1. SrAuSi3 (space group I4mm): AM05 volume 19 Å³ per atom
2. SbTeI (space group C2/m): DFT-PBEsol lattice constant a 13.766 Å, lattice constant b 4.207 Å, lattice constant c 9.162 Å, cell angle β 128.91 degrees [lab value: a = 13.698, b = 4.229, c = 9.191 Å (monoclinic, single crystal, single-crystal XRD, on the paper's own axes)]
3. P2Se5 (space group P21/c): DFT-PBEsol lattice constant a 6.890 Å, lattice constant b 20.024 Å, lattice constant c 5.527 Å, cell angle β 113.06 degrees
4. Ti2Ga (space group P63/mmc): DFT (r2SCAN) lattice constant a 4.519 Å, lattice constant c 5.467 Å [lab value: a = 4.514 Å (B8_2 (Ni2In type))]
5. CoF2 (space group P42/mnm): PET-OMat, Reuss's bound at 300 K, on a structure that the potential relaxed and DFT didn't bulk modulus 91 GPa [lab value: bulk modulus = 102 GPa]
6. A15 V3Si: HSEsol lattice constant a 4.621 Å [lab value: a = 4.726 Å (Cr3Si type)]
7. B1 RbBr: DFT-PBE longitudinal speed of sound 2.53 km/s, transverse speed of sound 1.41 km/s, Debye temperature 130 K [lab value: longitudinal speed of sound = 2.591 km/s (isotropic speed), transverse speed of sound = 1.387 km/s (rock salt, single crystal, 295 K, Hill average of single-crystal constants, ultrasonic pulse), Debye temperature = 131 K (calorimetric, low-temperature limit)]
8. ThRh3 (space group Pm-3m): hybrid DFT (HSE06) net moment 0.1 μB per atom
9. tetragonal BaMoO4: DFT (r2SCAN) highest phonon at Γ with LO-TO splitting 912 cm⁻¹
10. LaNiO2 (space group P4/mmm): revPBE+D3 isotropic shear modulus 68.3 GPa, isotropic Young's modulus 178 GPa, isotropic Poisson's ratio 0.304, elastic constant C11 304 GPa, elastic constant C12 125 GPa, elastic constant C13 71.6 GPa
11. EuMg2Sb2 (space group P-3m1): revPBE spin moment of Eu 6.89 μB
12. Mo2BC (space group Cmcm): SCAN energy of formation -0.2 eV per atom
13. ureyite (NaCrSi2O6): vdW-DF3-opt2 lattice constant a 9.623 Å, lattice constant b 8.699 Å, lattice constant c 5.278 Å, cell angle β 107.35 degrees [lab value: a = 9.579, b = 8.722, c = 5.267 Å (single crystal, 297 K, single-crystal X-ray diffraction, on the paper's own axes)]
14. tolbachite (CuCl2) (space group C2/m): PBE0 volume 27 Å³ per atom [lab value: volume = 21.92 Å³/atom (diffraction)]
15. sphalerite-type CuF: r2SCAN0 calculated band gap 1.4 eV
16. strontianite (SrCO3) (space group Pnma): DFT (r2SCAN) isotropic shear modulus 33.1 GPa, isotropic Young's modulus 84.9 GPa, isotropic Poisson's ratio 0.283, elastic constant C11 77.2 GPa, elastic constant C12 34.6 GPa, elastic constant C13 45.2 GPa [lab value: shear modulus = 31 GPa (Brillouin scattering)]
17. NaClO3 (space group P213): hybrid DFT (HSE06) (remark: of the electrons alone, at long wavelengths) refractive index 1.48, birefringence 0.000 [lab value: refractive index = 1.5151 (G0_3, at 589 nm)]
18. Cd3As2 (space group I41/acd): AM05 lattice constant a 12.634 Å, lattice constant c 25.486 Å [lab value: a = 12.67, c = 25.48 Å (α, body-centered tetragonal, single crystal, X-ray Weissenberg photographs)]
19. CaC2 (space group I4/mmm): SCAN lattice constant a 3.852 Å, lattice constant c 6.378 Å [lab value: a = 3.88 Å]
20. alpha-VIr: vdW-DF-cx volume 13 Å³ per atom [lab value: volume = 13.67 Å³/atom (diffraction)]
21. Th2S3 (space group Pnma): r2SCANh lattice constant a 10.852 Å, lattice constant b 3.935 Å, lattice constant c 10.986 Å [lab value: a = 10.99, b = 3.96, c = 10.85 Å (diffraction, on the paper's own axes)]
22. NiAs-type PtPb: OFR2 volume 22 Å³ per atom [lab value: volume = 21.49 Å³/atom (diffraction)]
23. LaOBr (space group P4/nmm): HSEsol volume 21 Å³ per atom [lab value: volume = 21.07 Å³/atom (diffraction)]
24. LaCu2 (space group P6/mmm): r2SCAN+D4 energy of formation -0.2 eV per atom